According to DFT (r2SCAN), Co1 Ir2 Ta1 in Amm2, no. 38 has a volume per atom of 13.9 Å^3/atom.
At the HSE06+D3(BJ) level, C₆HBr₂N₃O₆ in C2, no. 5 (remark: without LO-TO splitting) shows a maximum zone-center phonon frequency (no LO-TO splitting) of 3238 cm-1.
According to LC-ωPBE, C₆H₁₂N₂O₄ in P1̄, no. 2 (pressurized to 4 GPa) has a calculated bandgap of 10.35 eV.
At the PBEsol+DMFT level, Co1 Cu1 in Pm3̄m, no. 221 shows a largest long-lived d-shell local moment in the paramagnetic state of 1.229 μ_B, an instantaneous d-shell moment (maximum over sites) of 1.701 μ_B and a quasiparticle mass enhancement of 3.446.
At the SevenNet-l3i5 (machine-learned potential) level, Ba6 Mo3 O14 in P3, no. 143 shows a lowest zone-center optical phonon frequency (negative if imaginary) of 48.49 cm-1.
According to MS1, AgC₄N₃ (silver tricyanomethanide) in Ima2, no. 46 has a hole effective mass (harmonic mean over directions) of 2.677 m_e.
At the hybrid DFT (HSE06) level, Hf1 Se1 Ta1 Te3 in Pm, no. 6 shows a calculated bandgap of 0.00 eV.
According to hybrid DFT (HSE06), Ga1 O3 Y1 in Pm3̄m, no. 221 has a calculated bandgap of 4.29 eV.
According to MACE-MPA-0 (machine-learned potential), Cu5 Mg1 S3 Te3 in P3m1, no. 156 has a stiffness matrix element C44 of 8.19 GPa, a Poisson's ratio νH in the Hill approximation of 0.414, a polycrystalline longitudinal sound velocity of 3.577 km s⁻¹, a transverse acoustic velocity vT in polycrystalline form of 1.372 km s⁻¹ and a Debye temperature ΘD from the average sound velocity of 164.6 K.
At the HSE06+D3(BJ) level, C₈H₁₀N₂O₆ in P1, no. 1 (-2.4% [100] uniaxial strain) shows a calculated smallest valence-to-conduction band gap at the same k-point of 4.570 eV.
According to MACE-MPA-0 (machine-learned potential), Ge4 Ni3 Sn1 Y2 in P4̄m2, no. 115 (remark: without LO-TO splitting) has a maximum zone-center phonon frequency (no LO-TO splitting) of 286 cm-1.
At the DFT (r2SCAN) level, MgLa3N in Pmmm (-3% biaxial strain in the (010) plane) shows a maximum distance from N to its first-shell neighbors of 2.640 angstrom and a lattice strain perpendicular to the (010) planes of 2.115 %.
At the DFT (PBEsol) level, Ni3 Se2 Tl2 in R3̄m, no. 166 shows an electronic DOS in a window of about ±0.2 eV centered on the Fermi energy of 0.664 states/eV per atom.
According to WC, Ba6 S1 Se3 Te2 in C2/m, no. 12 (remark: doubtful: it includes the strain energy of another functional's geometry) has an E_form of -2.11 eV per atom.
According to TASK, As1 Li2 S4 Tl1 in I4̄2m, no. 121 has an optical transition energy (median) of 7.058 eV.
In the lab, Bi (R-3m) shows a volume of 35.39 Å³/atom (diffraction). According to BEEF-vdW, rhombohedral Bi in R-3m has a volume per atom of 38.8 Å^3/atom.